According to r2SCAN, TaSi2C3 in P3m1 has a volumetric mass density of 6.492 g/cc, an average nearest-neighbor distance ⟨dNN⟩ of 1.931 angstrom, a lattice constant a of 3.165 angstrom, a lattice constant c of 8.056 angstrom and a mean bond length between the Ta site and its 4 nearest neighbours of 2.073 angstrom. In the lab, GeI2 (P-3m1) shows a band gap of 2.59 eV (optical measurement). According to LDA, CdI2-type GeI2 in P-3m1 has a theoretical minimum direct energy gap of 1.865 eV. At the DD-r2SCANH level, Ba2GaSbO6 in Fm-3m shows a theoretical energy band gap of 3.07 eV. In experiments on Se (hexagonal tellurium structure), the band gap is 1.8 eV (298 K). According to HSE06+D3(BJ), Se in C222_1 has a theoretical energy band gap of 2.16 eV.